First-principles data

| crystal | symmetry | system | experiment | functional | remark | result |
|---|---|---|---|---|---|---|
| SnYLa₂ | P4/mmm | lead incorporated on the tin sublattice (PbSn), 12.5% Pb doping | - | LDA | - | DOS near E_F (about ±0.4 eV) 1.175 states/eV per atom |
| ZnSe | P42/mnm | (110) surface, 12.1 Å film | ZnSe (F-43m): electron affinity 4.12 eV ((110) face, photoemission ionisation energy minus band gap) | HSEsol | doubtful: the cell's symmetry or starting geometry may have kept it from a lower structure | EA 4.73 eV |
| MoWCo3Pt4 | Cm | - | - | PBEsol | - | mean interatomic distance between tungsten and its 12 nearest neighbouring atoms 2.666 angstrom; mean interatomic distance between molybdenum and its 12 nearest neighbouring atoms 2.668 angstrom |
| AlCoLa₂O₆ | R-3 | zinc incorporated on the cobalt sublattice (ZnCo), substitution level 1/4 | - | r2SCAN | - | M_tot per cell 13 μ_B; highest spin magnetic moment among all atomic sites 3.125 μ_B |